HSE06 predicts that Ti5Ni7 (P-3m1, no. 164) has a mean density of states in a window of roughly ±0.4 eV centred on E_F of 0.792 states/eV per atom.

BLYP gives a Ta dopant on a Pt site (Ta_Pt) in Pt2B (P63/mmc, no. 194) (1-in-16 replacement) a mean density of states in a window of roughly ±0.4 eV centred on E_F of 0.483 states/eV per atom.

HSE06 gives a Co dopant on a Fe site (Co_Fe) in Nb2Fe (I4/mcm, no. 140) (1-in-8 replacement) a mean density of states in a window of roughly ±0.4 eV centred on E_F of 0.711 states/eV per atom.

LDA gives MoGeO4 (I41md, no. 109) a mean density of states in a window of roughly ±0.4 eV centred on E_F of 0.450 states/eV per atom, a spin polarization near E_F of -3.63 % and a maximum site-projected spin moment of 0.960 Bohr magnetons.

LDA gives a Br dopant on a S site (Br_S) (site 2 of 4) in ZrSn3S6Te2 (Cm, no. 8) (1-in-12 replacement) a mean density of states in a window of roughly ±0.4 eV centred on E_F of 0.246 states/eV per atom.

rVV10 gives the neutral Mn vacancy (V_Mn) (site 2 of 3) in Mn3Se4Te2 (P3m1, no. 156) (36-atom supercell) a mean density of states in a window of roughly ±0.4 eV centred on E_F of 0.592 states/eV per atom, a spin polarization near E_F of 8.14 %, a net magnetic moment of the simulation cell (spin only) of 29.95 Bohr magnetons and a maximum site-projected spin moment of 3.079 Bohr magnetons.

r2SCAN predicts that neutral N in an interstitial position (N_i) in MgZr2In (I4/mmm, no. 139) (32-atom supercell) has a mean density of states in a window of roughly ±0.4 eV centred on E_F of 0.758 states/eV per atom.

r2SCAN+rVV10 gives a Lu dopant on a Sc site (Lu_Sc) in ScCu5 (F-43m, no. 216) (1-in-4 replacement) a mean density of states in a window of roughly ±0.4 eV centred on E_F of 0.489 states/eV per atom.

HSE06 predicts that Y substituting for Zr in rock-salt ZrN (Fm-3m) (1 in 16) has a mean density of states in a window of roughly ±0.4 eV centred on E_F of 0.269 states/eV per atom.

PBEsol predicts that the neutral Ta vacancy (V_Ta) (14-fold site) in Ta8Pt (I4/mmm, no. 139) (27-atom supercell) has a mean density of states in a window of roughly ±0.4 eV centred on E_F of 0.826 states/eV per atom.

r2SCAN gives Fe2Co4SiGe3 (Pmm2, no. 25) a mean density of states in a window of roughly ±0.4 eV centred on E_F of 0.628 states/eV per atom, a spin polarization near E_F of -26.08 % and a maximum site-projected spin moment of 2.631 Bohr magnetons.

r2SCAN predicts that the neutral S vacancy (V_S) in Zr2AgS4 (I41/amd, no. 141) (28-atom supercell) has a mean density of states in a window of roughly ±0.4 eV centred on E_F of 0.416 states/eV per atom.

HSE06 predicts that HfTi4MoN6 (C2/m) has a mean density of states in a window of roughly ±0.4 eV centred on E_F of 0.297 states/eV per atom.

PBEsol gives Pt substituting for Ir in MgMoIr2 (P4/mmm) (1 in 16) a mean density of states in a window of roughly ±0.4 eV centred on E_F of 0.563 states/eV per atom.

r2SCAN+D3(BJ) predicts that a neutral Te vacancy in Hf3S4Te2 (P-3m1) (36-atom cell) has a mean density of states in a window of roughly ±0.4 eV centred on E_F of 0.257 states/eV per atom.

r2SCAN predicts that a neutral As-on-Ni antisite (As_Ni) (4-fold site) in Y2IrNi3As4 (P-4m2, no. 115) (30-atom supercell) has a mean density of states in a window of roughly ±0.4 eV centred on E_F of 0.413 states/eV per atom.

r2SCAN gives ZrWN (P4/nmm, no. 129) a mean density of states in a window of roughly ±0.4 eV centred on E_F of 0.853 states/eV per atom.

PBEsol predicts that the neutral Si vacancy (V_Si) in La5GeSi2 (Fmmm, no. 69) (32-atom supercell) has a mean density of states in a window of roughly ±0.4 eV centred on E_F of 1.085 states/eV per atom.

PBEsol gives the neutral La vacancy (V_La) (next to 5 P and 1 Sb) in La5P4Sb (C2/m, no. 12) (30-atom supercell) a mean density of states in a window of roughly ±0.4 eV centred on E_F of 0.478 states/eV per atom.

r2SCAN gives Cu2VSe4 (P-42m) a mean density of states in a window of roughly ±0.4 eV centred on E_F of 0.635 states/eV per atom.

r2SCAN predicts that F substituting for O in CaLa2CrO6 (R-3) (1 in 18) (remark: doubtful: the cells may differ in a second way, such as a distortion that only some of them made, so their differences needn't come from the stated change) has a mean density of states in a window of roughly ±0.4 eV centred on E_F of 0.171 states/eV per atom.

LDA predicts that a neutral Au-on-Cu antisite (Au_Cu) (13-fold site) in Au4Cu3 (I4/mmm, no. 139) (35-atom supercell) has a mean density of states in a window of roughly ±0.4 eV centred on E_F of 0.254 states/eV per atom.

PBEsol predicts that a N dopant on a S site (N_S) (4-fold site) in Ag2V3S6Te (P-62m, no. 189) (N doping level: 5.56%) has a mean density of states in a window of roughly ±0.4 eV centred on E_F of 0.392 states/eV per atom.

Measurements on LaCo2P2 (I4/mmm) find an ordered moment of 0.4 μB (tetragonal, for Co). PBEsol gives ThCr2Si2-type LaCo2P2 (I4/mmm) a mean density of states in a window of roughly ±0.4 eV centred on E_F of 0.779 states/eV per atom and a maximum site-projected spin moment of 0.392 Bohr magnetons.